Computed values

Task: estimate the r2SCAN result for BaFe2SnO6 (space group P4/mmm) (on the lattice of PbFe2SnO6).
Answer: net magnetization 0.77 μ_B/atom

Q: What does PBEsol give for LaAl4 (space group I4/mmm)?
A: The lowest zone-center optical phonon frequency (negative if imaginary) is 117.1 cm^-1.

Q: What does PET-OMAD-S (machine-learned potential) give for HfSiC2 (space group R3m) (remark: doubtful: the cell is unstable against strain in DFT)?
A: The isotropic shear modulus μ (Hill approximation) is 54.03 GPa, the polycrystalline Young's modulus (Hill) is 146.2 GPa, the stiffness matrix element C11 is 285.1 GPa, the stiffness matrix element C12 is 94.36 GPa, the stiffness matrix element C13 is 100.5 GPa and the stiffness matrix element C33 is 334.7 GPa.

Task: estimate the PBEsol result for Ge3N4 (space group I-43d).
Answer: volume 11.3 A^3/atom

Task: estimate the PET-OMat-S (machine-learned potential) result for PtNi3CuAl3 (space group P4mm).
Answer: enthalpy of formation -0.58 eV atom⁻¹

Task: estimate the r2SCAN result for base-centered orthorhombic (BCO) TiNi.
Answer: ⟨v_F⟩ 2.742 10⁵ m/s and temperature of fusion (T_fus) 1230 K
In the lab, TiNi (B2, Pm-3m) shows a melting point of 1583 K.

Task: estimate the MACE-MPA-0 (machine-learned potential) result for Fe2O3 (space group R-3c) (+3% equibiaxial strain in (0001), other strain components zero).
Answer: strain energy per atom 27.77 meV/atom and half-trace of the in-plane stress tensor (compression negative) 13.56 GPa

Task: estimate the PBEsol result for ordered AlP0.5As0.5 (space group P3m1) (under uniaxial strain of -2% in the [0001] direction).
Answer: a 3.951 angstrom, cell length c 6.331 angstrom, D_calc 3.102 g/cm^3, mean NN distance 2.382 angstrom, shortest center-to-vertex distance in the Al coordination polyhedron 2.356 angstrom and longest Al–neighbour distance in the first coordination sphere 2.439 angstrom

Q: What does PET-MAD-S 1.6+D3(BJ) (machine-learned potential) give for ordered Cd0.5Hg0.5I2 (space group C2/m)?
A: The lowest zone-center optical phonon frequency (negative if imaginary) is 31.68 cm^-1.

Q: What does PBEsol give for FeCoPdCu (space group Pmmm) (-1.5% biaxial strain in the (001) plane)?
A: The net magnetization is 1.21 μ_B/atom.

Q: What does PBEsol give for Fe6Co5Mn (space group Pmmm)?
A: The density of states N(E) averaged over approximately E_F ± 0.4 eV is 0.912 states/eV per atom, the spin polarization near the Fermi level is -29.14 % and the maximum atom-resolved spin moment is 2.717 μB.

Q: What does MACE-MPA-0 (machine-learned potential) give for MnPtNi6 (space group Pmm2)?
A: The enthalpy of formation is -0.08 eV atom⁻¹.

Task: estimate the r2SCAN result for Lu2TaNbO8 (space group Immm) (under uniaxial strain of +2.4% in the [001] direction) (remark: doubtful).
Answer: electron effective mass m* 1.08 m_0

Task: estimate the rVV10 result for ordered NbTe0.5Se0.5 (space group P3m1).
Answer: enthalpy of formation -0.13 eV atom⁻¹

Q: What does PBEsol give for Pb2SbBr (space group P3m1) (biaxial ε_∥ = +0.75%, (0001) plane)?
A: The calculated energy gap is 0.38 eV.

Task: estimate the PBEsol result for Ti8CN3 (space group C222) (biaxial ε_∥ = +3%, (001) plane).
Answer: density of states N(E) averaged over approximately E_F ± 0.4 eV 0.520 states/eV per atom, strain energy per atom 19.86 meV/atom and half-trace of the in-plane stress tensor (compression negative) 8.363 GPa

Task: estimate the rev-vdW-DF2 result for TlGaO2 (space group P4mm).
Answer: electron effective mass m* 0.25 m_0

Q: What does PBE0@PBE give for Zn3SeTe2 (space group P6_3mc)?
A: The calculated energy gap is 2.05 eV.

Task: estimate the rev-vdW-DF2 result for GeBi2Sb2Te7 (space group P3m1) (biaxial ε_∥ = +2%, (0001) plane).
Answer: a 4.434 angstrom, cell length c 23.30 angstrom, D_calc 6.811 g/cm^3, mean NN distance 3.076 angstrom, shortest center-to-vertex distance in the Sb coordination polyhedron 3.053 angstrom and longest Sb–neighbour distance in the first coordination sphere 3.219 angstrom

Task: estimate the rVV10 result for graphite (C) (space group P63/mmc) (+2% biaxial strain in the (0001) plane).
Answer: strain energy per atom 25.70 meV/atom and half-trace of the in-plane stress tensor (compression negative) 22.05 GPa

Q: What does r2SCAN give for YSc4InN6 (space group C2/m) (biaxial ε_∥ = +0.8%, (001) plane)?
A: The volume is 12.4 A^3/atom.

Q: What does PBEsol give for HfVN2 (space group P-6m2)?
A: The density of states N(E) averaged over approximately E_F ± 0.2 eV is 0.462 states/eV per atom and the ⟨v_F⟩ is 3.187 10⁵ m/s.

Q: What does SCAN give for a 2D form of BiSbS3?
A: The calculated min. direct gap is 1.362 eV.

Task: estimate the PBEsol result for In4TeSeS2 (space group Pm) (biaxial ε_∥ = -1.5%, (001) plane).
Answer: a 4.532 angstrom, lattice constant b 4.050 angstrom, cell length c 11.06 angstrom, D_calc 5.973 g/cm^3, mean NN distance 2.605 angstrom and shortest center-to-vertex distance in the Te coordination polyhedron 2.821 angstrom

Q: What does PET-MAD-S 1.6+D3(BJ) (machine-learned potential) give for ordered Hf0.5Zr0.5S2 (space group P-3m1) (biaxial ε_∥ = +1.2%, (0001) plane)?
A: The volume is 22.9 A^3/atom.

Task: estimate the RPBE result for ordered Ga1.5Al0.5O3 (space group R3).
Answer: calculated min. direct gap 3.744 eV
Measurements on Ga1.5Al0.5O3 (alloy, monoclinic beta, C2/m) find a band gap of 5.15 eV (film, XPS energy loss onset).

Task: estimate the MACE-MPA-0+D3(BJ) (machine-learned potential) result for ordered WS1.5Se0.5 (space group Cm) (under uniaxial strain of -1.5% in the [010] direction).
Answer: volume 18.2 A^3/atom

Q: What does AM05+U give for MnSe (space group R-3m)?
A: The net magnetization is 0.00 μ_B/atom.

Task: estimate the PET-MAD-S 1.6 (machine-learned potential) result for Cu2CdSiSe4 (space group I-4).
Answer: stiffness matrix element C44 32.33 GPa, Poisson's ratio (Voigt–Reuss–Hill average) 0.332, longitudinal acoustic velocity (polycrystalline average) 4.184 km s⁻¹, S-wave velocity of the polycrystalline material 2.096 km s⁻¹ and Debye temperature Θ_D from the average sound velocity 247.9 K

Q: What does PBEsol give for ordered Hf0.75Zr0.25Se2 (space group Amm2) (biaxial ε_∥ = -1%, (001) plane)?
A: The calculated energy gap is 0.00 eV.

Q: What does SevenNet-0 (machine-learned potential) give for ZrSi5C6 (space group P3m1)?
A: The enthalpy of formation is -0.20 eV atom⁻¹.

Task: estimate the PBEsol result for a sheet of TiSTe (+1.5% uniaxial strain in its plane, at right angles to a shortest lattice vector).
Answer: E_vac − E_F 5.11 eV